First-principles data

HSE06 predicts that LaNiAs2(100) surface (space group P4/nmm) (d_slab = 7.9 Å) has a computed band gap of 0.00 eV. r2SCAN predicts that Zn substituting for Au in YAu2 (space group I4/mmm) (1 in 18) has a density of states within about 0.4 eV of the Fermi level of 0.352 states/eV per atom. PBEsol+DMFT predicts that a film, in (110) orientation, of RuPt3 (t_film ≈ 10 Å, surface ∥ parent {100}_cubic, outermost Pt → Au) has a computed band gap of 0.00 eV. HSE06 predicts that Zn-site Be (site 2 of 3) in 6H-ZnS (substituted fraction x = 1/18) (remark: doubtful: it includes the strain energy of another functional's geometry) has a substitution energy of -0.26 eV. rVV10 gives a two-dimensional crystal of CoCl3 (space group C2/m) (number of layers: 2) a computed smallest direct gap of 1.067 eV. r2SCAN+SOC gives Ti2RhPtCuAgAl2 (space group I-4) a volume of 14.7 Å³ per atom. PBEsol gives Sr substituting for Y in LaYAgZn (space group P4mm) (1 in 8) a density of states within about 0.4 eV of the Fermi level of 0.901 states/eV per atom. LDA gives GeS(11-20) surface (space group R3m) (d_slab = 7.5 Å) a computed smallest direct gap of 1.013 eV. When bulk GeS (Pnma) is measured, the smallest direct gap is 1.6 eV (single crystal, room-temperature absorption). r2SCAN0 predicts that Ga substituting for Si in V2Si2O7 (space group C2/m) (1 in 6) has a computed gap between filled and empty levels of 1.335 eV, a net spin moment of the cell of 11 μB and a largest spin moment on one atom of 1.671 μB. PBEsol predicts that Ca3Ag8Ga (space group Cm) has a density of states within about 0.4 eV of the Fermi level of 0.435 states/eV per atom. PBEsol predicts that Co4Ni3(110) surface (space group Immm) (d_slab = 6.0 Å) has a mean distance to the nearest neighbour of 2.403 Å, a distance between the film's outermost nuclei of 3.940 Å and a shortest distance between two atoms of 2.393 Å. PBEsol predicts that ScIn3Ga4O12 (space group C2/m) has a bulk modulus of 188 GPa. HISS+SOC predicts that Zn3SSe2(100) surface (space group I-4m2) (d_slab = 3.9 Å) has an ionization potential of 6.74 eV. HSE06 predicts that the (010) surface of Ag3AuS2 (space group Ibam) (19.0 Å film) has a computed smallest direct gap of 2.263 eV. r2SCAN gives Ca3Ag7Zn2 (space group C2/m) a density of states within about 0.4 eV of the Fermi level of 0.460 states/eV per atom. r2SCAN+SOC predicts that La-site Ba (14-fold site) in La5AgPb3 (space group P63/mcm) (substituted fraction x = 1/20) (remark: doubtful: it includes the strain energy of another functional's geometry) has a substitution energy of 0.29 eV.